First-principles data

formula, space group, case, functional, remark, highest phonon wavenumber at q = 0 (without LO–TO splitting) [1/cm], experiment
In4Te2SeS, P3m1, -, PET-OMat-S+D3(BJ) (machine-learned potential), without LO-TO splitting, 231, -
CoNiAl4, R-3m, -, EAM (force field), without LO-TO splitting, 267, -
B2NP, R3m, -, LDA, without LO-TO splitting, 1011, -
RuNi, P4/mmm, -, SevenNet-0 (machine-learned potential), without LO-TO splitting, 242, -
PbTiSr2O6, P4/mmm, -, SevenNet-0 (machine-learned potential), without LO-TO splitting, 723, -
In2PAs, P3m1, -, PBEsol, without LO-TO splitting, 319, -
ordered Mg0.75Cd0.25Ge0.5Si0.5N2, P1, -, PET-OMat-S (machine-learned potential), without LO-TO splitting, 874, -
Au2K2I3F3, Fmm2, -, SevenNet-0 (machine-learned potential), without LO-TO splitting, 453, -
Al2GaScO6, P-3m1, -, PBEsol, without LO-TO splitting, 751, -
α-sodium alanate, -, "under biaxial strain of -4.5% in the (001) plane, other dimensions fixed", PBE, without LO-TO splitting, 1801, unstrained NaAlH4 (I41/a): highest zone-centre phonon = 1762 cm⁻¹ (Raman)
CdZnO2, P3m1, +2% biaxial strain in the (0001) plane, PET-OMat-S (machine-learned potential), without LO-TO splitting, 492, -
ordered RuGe0.5Si0.5, P4/mmm, -, PBEsol, without LO-TO splitting, 404, -
titanium nitride fluoride, F-43m, -, PBE+U, without LO-TO splitting, 509, -
CuPt-ordered In0.5Ga0.5Sb, -, at p = 8 GPa, PBE, without LO-TO splitting, 239, -
ordered Zn0.5Hg0.5S0.5Se0.5, R3m, -, MACE-MPA-0 (machine-learned potential), without LO-TO splitting, 272, -
RuZrN2, R-3m, -, PBEsol, without LO-TO splitting, 601, -
PbBaPI, Pmm2, in the unit cell of BaPbAsI, AM05, without LO-TO splitting, 240, -
ordered Cd0.8Zn0.2S, Imm2, -, Stillinger-Weber (force field), without LO-TO splitting, 432, -
GeBi2Se2Te2, I-4m2, -, PET-MAD-S 1.6 (machine-learned potential), without LO-TO splitting, 135, -
alpha-GeTe, R3m, -0.8% biaxial strain in the (0001) plane, PBEsol, without LO-TO splitting, 124, "unstrained GeTe (rhombohedral, R3m): highest zone-centre phonon = 140 cm⁻¹ (A1 mode, Raman)"
WO3, Pm-3m, "-3% uniaxial strain along [110], other dimensions held", PBE, without LO-TO splitting, 628, -
Sr4GeBr4, P-43m, in the unit cell of Ca4GeBr4, PBEsol, without LO-TO splitting, 202, -
CrMoO6, Pm, -, PBE+D3(BJ), without LO-TO splitting, 1027, -
ordered In0.5Sc0.5N, P-4m2, under biaxial strain of -0.5% in the (001) plane, PBEsol, without LO-TO splitting, 593, -
ordered CdSe0.5Te0.5, P3m1, under biaxial strain of -1.5% in the (0001) plane, PBE, without LO-TO splitting, 166, -
ordered Ge0.125Si0.875, Amm2, -, PBEsol, without LO-TO splitting, 500, -
AlBN2, Pmmn, at p = 6 GPa, rev-vdW-DF2, without LO-TO splitting, 1224, -
lanthanum oxyiodide, P4/nmm, -, PBEsol, without LO-TO splitting, 458, -
SnZnO2, P4/nmm, -, LDA, without LO-TO splitting, 555, -
MgZnSe2, P63mc, -, PBEsol, without LO-TO splitting, 328, -
InHgS2, P6_3/mmc, -, MACE-MPA-0 (machine-learned potential), without LO-TO splitting, 220, -
cubic K2SiF6, Fm-3m, -, r2SCAN, without LO-TO splitting, 734, "highest zone-centre phonon = 722 cm⁻¹ (cubic, powder, infrared and INS)"